DFT results

Task: estimate the PBEsol result for CuGaO2 in P-6m2 (remark: doubtful).
Answer: DOS near EF (about ±0.2 eV) 0.499 states/eV per atom and largest local spin magnetic moment μ_spin 0.223 μ_B

Q: What does r²SCAN give for Li2Fe2PAs in P4mm (biaxially strained by +1% in the (110) plane)?
A: The DOS near EF (about ±0.2 eV) is 0.523 states/eV per atom.

Task: estimate the optB88-vdW result for fcc In (remark: doubtful: the k-mesh, or the interpolation on it, may be too coarse).
Answer: DOS near EF (about ±0.2 eV) 0.433 states/eV per atom and mean carrier speed at the Fermi energy 14.30 10⁵ m/s

Q: What does r²SCAN give for Fe5Co3Pt2 in P4/mmm?
A: The DOS near EF (about ±0.2 eV) is 0.498 states/eV per atom, the spin polarization near the Fermi level is -49.49 % and the largest local spin magnetic moment μ_spin is 3.051 μ_B.

Task: estimate the LAK result for Mn3AuZn2 in P-3m1.
Answer: DOS near EF (about ±0.2 eV) 0.369 states/eV per atom, spin polarization near the Fermi level -24.16 % and largest local spin magnetic moment μ_spin 3.947 μ_B

Task: estimate the r²SCAN result for Fe3Co4Pt in Cmmm (ε_[001] = +2.4%, uniaxial).
Answer: DOS near EF (about ±0.2 eV) 0.526 states/eV per atom, spin polarization near the Fermi level -52.47 % and largest local spin magnetic moment μ_spin 3.029 μ_B

Task: estimate the PBE result for NbSiC2 in P3m1.
Answer: DOS near EF (about ±0.2 eV) 0.240 states/eV per atom

Q: What does PBE give for NaTiNBr in R3m (biaxially strained by +2% in the (11-20) plane)?
A: The DOS near EF (about ±0.2 eV) is 0.323 states/eV per atom, the mean carrier speed at the Fermi energy is 1.823 10⁵ m/s, the spin polarization near the Fermi level is 60.37 % and the largest local spin magnetic moment μ_spin is 1.036 μ_B.

Task: estimate the PBEsol result for InGeSbTe4 in I-4m2 (under 4 GPa).
Answer: DOS near EF (about ±0.2 eV) 0.360 states/eV per atom

Task: estimate the AM05 result for hcp Li (+3.6% equibiaxial strain in (11-20), other strain components zero).
Answer: DOS near EF (about ±0.2 eV) 0.503 states/eV per atom and mean carrier speed at the Fermi energy 7.908 10⁵ m/s

Q: What does PBE give for B1 CrN (ε_[111] = -3%, uniaxial) (remark: not the ground state; doubtful: the average over energy may be far from the value at the Fermi level itself, and can even change the other way)?
A: The DOS near EF (about ±0.2 eV) is 1.141 states/eV per atom.

Task: estimate the PBE result for InB4Ge in Pmmm (on the lattice of CdB4Ge).
Answer: DOS near EF (about ±0.2 eV) 0.282 states/eV per atom

Task: estimate the revPBE result for TaSiC2 in P6_3mc.
Answer: DOS near EF (about ±0.2 eV) 0.335 states/eV per atom

Task: estimate the PBE result for C11b TaNi2.
Answer: DOS near EF (about ±0.2 eV) 0.454 states/eV per atom and mean carrier speed at the Fermi energy 4.054 10⁵ m/s

Task: estimate the PBE result for CuGaSSe in P3m1.
Answer: DOS near EF (about ±0.2 eV) 0.282 states/eV per atom and mean carrier speed at the Fermi energy 2.448 10⁵ m/s

Task: estimate the r²SCAN+rVV10 result for Si5Ge3Sn2 in R3m.
Answer: DOS near EF (about ±0.2 eV) 0.045 states/eV per atom

Experimentally, CoPd (alloy, Fm-3m) has an ordered moment of 2 μB (for Co, neutron diffuse scattering).
Task: estimate the PBE result for CoPd in P-6m2.
Answer: DOS near EF (about ±0.2 eV) 1.072 states/eV per atom, mean carrier speed at the Fermi energy 3.247 10⁵ m/s, spin polarization near the Fermi level -74.98 %, largest local spin magnetic moment μ_spin 1.942 μ_B, unscreened plasma energy averaged over polarisation directions 6.130 eV and intraband plasma energy for polarisation parallel to the basal plane 6.258 eV

Task: estimate the PBEsol result for AlNiCu in I4mm.
Answer: DOS near EF (about ±0.2 eV) 0.436 states/eV per atom, mean carrier speed at the Fermi energy 6.734 10⁵ m/s, unscreened plasma energy averaged over polarisation directions 6.915 eV, intraband plasma energy for polarisation parallel to the basal plane 6.895 eV, c-axis Drude plasma frequency 6.955 eV and directionally averaged resistivity–mean free path product 7.353 10⁻¹⁶ Ω m²

Q: What does r²SCAN give for WMoNi5Ir in Amm2?
A: The DOS near EF (about ±0.2 eV) is 0.726 states/eV per atom.

Task: estimate the PBE result for rocksalt InN in Fm-3m (remark: doubtful).
Answer: DOS near EF (about ±0.2 eV) 0.014 states/eV per atom

Task: estimate the PBE result for Ti2P4Te in P-6m2.
Answer: DOS near EF (about ±0.2 eV) 0.489 states/eV per atom

Task: estimate the r²SCAN result for Ti2SiGe in Pmmm (+4.5% shear, axes [010] and [001]).
Answer: DOS near EF (about ±0.2 eV) 0.515 states/eV per atom, total energy per atom referenced to zero strain -1.302 meV/atom and τ -0.349 GPa

Q: What does LDA give for PdAuAgIn in F-43m (+1.5% equibiaxial strain in (111), other strain components zero)?
A: The DOS near EF (about ±0.2 eV) is 0.324 states/eV per atom, the mean carrier speed at the Fermi energy is 11.49 10⁵ m/s, the total energy per atom referenced to zero strain is 8.125 meV/atom and the average in-plane normal stress (+ tensile, − compressive) is 5.017 GPa.

Q: What does revPBE give for Nb2WMo2 in I4/mmm?
A: The DOS near EF (about ±0.2 eV) is 0.540 states/eV per atom.